Lattice constant c: calculated and measured

CaCu2Si2 (I4/mmm)
- calculated, r²SCAN: 9.836 Å
- calculated, GGA-PBE: 9.882 Å
- calculated, DFT-LDA: 9.716 Å
- expt.: 10 Å

TiAl3-type TlPd3 (I4/mmm)
- calculated, GGA-PBEsol: 7.523 Å
- expt.: 7.497 Å (diffraction)

Ba2CaWO6 (I4/m)
- calculated, DFT-LDA: 8.359 Å
- calculated, GGA-PBE: 8.528 Å
- calculated, r²SCAN: 8.464 Å
- expt.: 8.402 Å (diffraction)
- expt.: 8.397 Å (diffraction)

TmBi2O4Br (P4/mmm)
- calculated, GGA-PBEsol: 9.103 Å
- expt.: 9.137 Å (diffraction)

ThCr2Si2-type BaRu2As2
- calculated, r²SCAN: 12.4 Å
- calculated, GGA-PBEsol: 12.05 Å
- calculated, GGA-PBE: 12.33 Å
- expt.: 12.25 Å (ThCr2Si2-type tetragonal, 300 K, powder XRD)

SrAl2O4 (P63)
- calculated, GGA-PBEsol: 8.371 Å
- expt.: 8.498 Å (hexagonal, high-temperature polymorph)

alpha-LiGaO2 (R-3m)
- calculated, GGA-PBE: 14.61 Å
- calculated, r²SCAN: 14.39 Å
- calculated, GGA-PBEsol: 14.43 Å
- expt.: 14.47 Å (α, trigonal)

Hf9Ni11 (I4/m)
- calculated, r²SCAN: 6.383 Å
- expt.: 6.53 Å (XRD)